Calculated properties

Bi₄Ta₂O₁₁ (P1̄)
functional: HSE06 hybrid DFT
V/N: 15 Å^3/atom

AgVS₂ (P6₃/mmc)
functional: r2SCAN meta-GGA
V/N: 18 Å^3/atom

TiOBr (Pmmn)
functional: r²SCAN+D4
V/N: 19 Å^3/atom
experimental value: volume 18.77 Å³/atom (diffraction)

CuInSiS4 (I-4)
functional: r²SCAN+rVV10
V/N: 21 Å^3/atom

SrAl₂SiO₃N₂ (P2₁2₁2₁)
functional: HSE06 hybrid DFT
V/N: 13 Å^3/atom

V₅Te₈ (C2/m)
functional: r2SCAN meta-GGA
V/N: 25 Å^3/atom

BaPtO3 (P63mc)
functional: r2SCAN meta-GGA
V/N: 16 Å^3/atom

Co₂Ni₃ (I4/mmm)
functional: DFT (PBEsol)
V/N: 10 Å^3/atom